1. ordered Sc0.25Ga0.5Al0.25N (space group Cmmm): DFT-PBEsol theoretical density 5.781 g/cm^3, ⟨d_NN⟩ 2.080 Å, cell length a 6.016 Å, b 8.463 Å, lattice constant c 3.017 Å, mean bond length between the Ga site and its 6 nearest neighbours 2.127 Å
2. cubic ZnS: DFT-PBEsol static dielectric constant 9.0 [experiment: static permittivity 8.4 (cubic)]
3. Pb2FeNbO6 (space group P4/mmm), +4.5% shear strain between [001] and [100]: PET-OMat-S (machine-learned potential) elastic strain energy 5.320 meV atom⁻¹, shearing stress (τ) 3.028 GPa
4. wurtzite SiC, started as wurtzite: PBE0 theoretical direct gap E_g,dir 5.825 eV [experiment: SiC (3C, F-43m): smallest direct gap 6.0 eV (298 K)]
5. ordered Si0.25Ge0.75 (space group P-4m2), +2.4% biaxial strain in the (001) plane: DFT (LDA) atomic volume 21.8 A^3/atom
6. TaBaSe2 (space group P-6m2): DFT-PBEsol (remark: without LO-TO splitting) highest phonon wavenumber at q = 0 (without LO–TO splitting) 261 cm-1
7. Hf2TiVO8 (space group P2/m): DFT-PBE total magnetic moment per atom 0.08 Bohr magnetons per atom
8. Ba3Hf2SnO9 (space group Cmmm), at 10 GPa: MS2 electron effective mass 0.76 m_0
9. ordered Ba0.5Sr0.5TiO3 (space group P4/mmm), -1.2% uniaxial strain along [100]: RPBE theoretical bandgap 1.69 eV [experiment: Ba0.5Sr0.5TiO3 (alloy, Pm-3m): optical gap 3.05 eV (film, spin-coated at 5500 rpm on Si, annealed at 850 C, Tauc plot from reflectance)]
10. In3PAs2 (space group P3m1): MS2 theoretical bandgap 0.29 eV [experiment: In3PAs2 (alloy, F-43m): band gap 0.7 eV (0 K, transmission edge and photoluminescence)]
11. bcc Ag: DFT-r2SCAN average DOS within approximately ±0.2 eV of the Fermi level 0.271 states/eV per atom, mean carrier speed at the Fermi energy 14.41 10⁵ m/s, second-order elastic constant C11 95.31 GPa, second-order elastic constant C12 104.8 GPa, second-order elastic constant C44 56.86 GPa
12. ordered In0.25Ga0.25Al0.5N (space group P-42m): SevenNet-l3i5+D3(BJ) (machine-learned potential) arithmetic mean of the Voigt and Reuss shear moduli 87.89 GPa, Hill-averaged Young's modulus 225.2 GPa, second-order elastic constant C11 238.1 GPa, second-order elastic constant C12 138.2 GPa, second-order elastic constant C13 138.4 GPa, second-order elastic constant C33 236.6 GPa
13. NiSi2 (space group Fm-3m), -2% biaxial strain in the (111) plane: WC average DOS within approximately ±0.2 eV of the Fermi level 0.306 states/eV per atom, mean carrier speed at the Fermi energy 6.286 10⁵ m/s
14. HfZr2NbSe8 (space group Pmm2): SCAN (remark: doubtful: it includes the strain energy of another functional's geometry) ΔH_f -1.00 eV atom⁻¹
15. GaAs, -3% biaxial strain in the (001) plane: DFT-PBEsol theoretical density 5.484 g/cm^3, ⟨d_NN⟩ 2.425 Å, minimum first-shell distance around As 2.425 Å, longest As bond length in the first coordination shell 2.425 Å, strain along the (001) plane normal 2.658 % [experiment: unstrained GaAs (cubic, F-43m): density 5.3 g/cm³ (single crystal)]
16. Ge3Sn2C3 (space group P3m1): DFT-PBE atomic volume 17.0 A^3/atom
17. KInSe2 (space group I-42d), +2% biaxial strain in the (001) plane: DFT-PBE cell length a 7.722 Å, lattice constant c 9.277 Å, theoretical density 3.745 g/cm^3, ⟨d_NN⟩ 2.815 Å, minimum first-shell distance around K 3.364 Å, longest K bond length in the first coordination shell 3.364 Å
18. Ag2PdSn (space group Pm), -0.8% uniaxial strain along [100]: MACE-MPA-0 (machine-learned potential) atomic volume 18.3 A^3/atom
19. Ca3SiSe (space group Imma), -3% biaxial strain in the (001) plane: DFT-PBEsol (remark: doubtful: the gap is so narrow that the bands may be inverted) electron effective mass 0.57 m_0
20. VReS4, sheet: DFT-PBEsol theoretical bandgap 1.33 eV
21. LiAu2SbI6 (space group P4/m): MS2 theoretical direct gap E_g,dir 0.164 eV
22. GaB3SbAs3 (space group Ima2), Cm order with 42% unlike pairs: MACE-MPA-0 (machine-learned potential) ΔH_f 0.20 eV atom⁻¹
23. Ba2SrHfTi2O9 (space group Cmmm), -2% biaxial strain in the (001) plane: DFT (LDA) theoretical direct gap E_g,dir 2.154 eV
24. ZnHgSeTe (space group Pmm2): SevenNet-0 (machine-learned potential) atomic volume 30.1 A^3/atom